Computed values

## MnCd12As23 in P1
r2SCAN+rVV10 results
largest atomic moment: 3.79 μB
magnetisation: 0.00 T
lead of parallel spins over the best other order: -8 meV per magnetic atom

## SrFe$_{2}$(P$_{2}$O$_{7}$)$_{2}$ in P$\bar{1}$
r2SCAN+U+rVV10 results
largest atomic moment: 4.06 μB
magnetisation: 0.00 T
lead of parallel spins over the best other order: -14 meV per magnetic atom

## Ce$_{2}$SeS in P4/mmm
r2SCAN meta-GGA results
remark: the magnetic order is undecided
largest atomic moment: 1.06 μB
magnetisation: 0.00 T
size of the spin polarisation at Fermi level: 0.00 %

## CeRh$_{2}$As$_{2}$ in P4/nmm
r2SCAN meta-GGA results
largest atomic moment: 0.90 μB
magnetisation: 0.05 T
size of the spin polarisation at Fermi level: 8 %
lead of parallel spins over the best other order: -13 meV per magnetic atom

## Fe$_{8}$Co$_{2}$Ga in C2/m
r2SCAN meta-GGA results
largest atomic moment: 2.84 μB
magnetisation: 2.24 T
size of the spin polarisation at Fermi level: 32 %
lead of parallel spins over the best other order: 78 meV per magnetic atom

## Fe$_{3}$Pd$_{8}$ in Cmmm
r2SCAN meta-GGA results
largest atomic moment: 3.57 μB
magnetisation: 0.95 T
size of the spin polarisation at Fermi level: 51 %
lead of parallel spins over the best other order: 26 meV per magnetic atom

## Cu$_{4}$MnTe$_{4}$ in C2/m
r2SCAN meta-GGA results
remark: the magnetic order is undecided
largest atomic moment: 4.32 μB
magnetisation: 0.24 T
size of the spin polarisation at Fermi level: 22 %
lead of parallel spins over the best other order: 6 meV per magnetic atom

## Mn$_{3}$N in P6$_{3}$22
r2SCAN meta-GGA results
largest atomic moment: 3.11 μB
magnetisation: 0.00 T
size of the spin polarisation at Fermi level: 0.00 %
lead of parallel spins over the best other order: -100 meV per magnetic atom

## KGdMo$_{2}$O$_{8}$ (potassium gadolinium molybdate) in P$\bar{1}$
r2SCAN meta-GGA results
remark: the magnetic order is undecided
largest atomic moment: 6.87 μB
magnetisation: 0.00 T
lead of parallel spins over the best other order: 0.0 meV per magnetic atom

## Co$_{6}$Ga$_{5}$Ge in Cmmm
r2SCAN meta-GGA results
largest atomic moment: 0.82 μB
magnetisation: 0.00 T
size of the spin polarisation at Fermi level: 0.00 %
lead of parallel spins over the best other order: -21 meV per magnetic atom

## Ba2YCoO5 in P21/c
r2SCAN+U results
largest atomic moment: 2.78 μB
magnetisation: 0.00 T
lead of parallel spins over the best other order: -4 meV per magnetic atom

## triclinic copper tungstate
r2SCAN meta-GGA results
largest atomic moment: 0.68 μB
magnetisation: 0.00 T
lead of parallel spins over the best other order: -15 meV per magnetic atom
experimental value: ordered moment = 0.67 μB (for Cu)

## Ba$_{16}$Mn$_{7}$CrO$_{32}$ in C2/m
r2SCAN+U results
largest atomic moment: 3.15 μB
magnetisation: 0.00 T
lead of parallel spins over the best other order: -10 meV per magnetic atom

## HfMn$_{6}$Ge$_{6}$ in P6/mmm
r2SCAN meta-GGA results
largest atomic moment: 2.42 μB
magnetisation: 0.00 T
size of the spin polarisation at Fermi level: 0.00 %
lead of parallel spins over the best other order: -15 meV per magnetic atom

## Ca$_{7}$Ce$_{8}$Re$_{8}$TlH$_{48}$ in F$\bar{4}$3m
r2SCAN+U results
remark: the magnetic order is undecided
largest atomic moment: 0.97 μB
magnetisation: 0.10 T

## Ce-Cu-Al compound CeCu3Al2 in Cmmm, orthorhombic
r2SCAN meta-GGA results
largest atomic moment: 0.81 μB
magnetisation: 0.00 T
size of the spin polarisation at Fermi level: 0.00 %
lead of parallel spins over the best other order: -8 meV per magnetic atom

## KOsO4 in I41/a
r2SCAN meta-GGA results
largest atomic moment: 0.30 μB
magnetisation: 0.00 T
lead of parallel spins over the best other order: -13 meV per magnetic atom

## Sc$_{3}$MoN$_{4}$ in C2/m
r2SCAN meta-GGA results
largest atomic moment: 1.12 μB
magnetisation: 0.00 T
lead of parallel spins over the best other order: -155 meV per magnetic atom

## MnBO$_{3}$ in C2/c
HSE06 hybrid DFT results
largest atomic moment: 3.32 μB
magnetisation: 0.00 T
lead of parallel spins over the best other order: -11 meV per magnetic atom

## MgNiGeO$_{4}$ in Pnma
r2SCAN+U results
remark: the magnetic order is undecided
largest atomic moment: 1.70 μB
magnetisation: 0.31 T
lead of parallel spins over the best other order: 0.0 meV per magnetic atom

## Bi$_{7}$Ru$_{16}$NbO$_{48}$ in P$\bar{3}$1m
r2SCAN meta-GGA results
largest atomic moment: 1.33 μB
magnetisation: 0.00 T
lead of parallel spins over the best other order: -65 meV per magnetic atom

## LaMgSb2 in P4/nmm
r2SCAN meta-GGA results
largest atomic moment: 0.10 μB
magnetisation: 0.04 T
size of the spin polarisation at Fermi level: 38 %

## Y$_{10}$Sb$_{3}$Te$_{3}$ in P$\bar{6}$2m
r2SCAN+rVV10 results
largest atomic moment: 0.19 μB
magnetisation: 0.00 T
size of the spin polarisation at Fermi level: 0.00 %
lead of parallel spins over the best other order: -15 meV per magnetic atom

## SrMo(PO4)2 in C2/m
r2SCAN+U results
largest atomic moment: 1.11 μB
magnetisation: 0.00 T
lead of parallel spins over the best other order: -5 meV per magnetic atom

## Sc$_{6}$C$_{3}$Se$_{2}$ in C2/m
r2SCAN meta-GGA results
remark: the magnetic order is undecided
largest atomic moment: 0.04 μB
magnetisation: 0.06 T
size of the spin polarisation at Fermi level: 19 %

## Mn$_{5}$Co$_{3}$ in Im$\bar{3}$m
r2SCAN meta-GGA results
largest atomic moment: 3.31 μB
magnetisation: 1.67 T
size of the spin polarisation at Fermi level: 46 %
lead of parallel spins over the best other order: -183 meV per magnetic atom

## YbPd$_{3}$B in Pm$\bar{3}$m
r2SCAN+rVV10 results
largest atomic moment: 0.37 μB
magnetisation: 0.00 T
size of the spin polarisation at Fermi level: 0.00 %
lead of parallel spins over the best other order: -20 meV per magnetic atom

## Cu$_{32}$Cd$_{15}$PtO$_{64}$ in C2
r2SCAN+U results
remark: the magnetic order is undecided
largest atomic moment: 0.55 μB
magnetisation: 0.00 T
lead of parallel spins over the best other order: -1 meV per magnetic atom

## Nb$_{3}$MoO$_{8}$ in Cm
r2SCAN+U+rVV10 results
largest atomic moment: 1.58 μB
magnetisation: 0.00 T
lead of parallel spins over the best other order: -41 meV per magnetic atom

## PrCr$_{2}$Al$_{20}$ in Fd$\bar{3}$m
r2SCAN meta-GGA results
remark: 4f moments left out
largest atomic moment: 1.76 μB
magnetisation: 0.10 T
size of the spin polarisation at Fermi level: 2 %
lead of parallel spins over the best other order: 48 meV per magnetic atom

## Y16PdAl15O48 in P-1
r2SCAN0 results
remark: the magnetic order is undecided
largest atomic moment: 0.60 μB
magnetisation: 0.01 T

## Hg-1212 (Hg1212)
r2SCAN meta-GGA results
largest atomic moment: 0.47 μB
magnetisation: 0.00 T
lead of parallel spins over the best other order: -43 meV per magnetic atom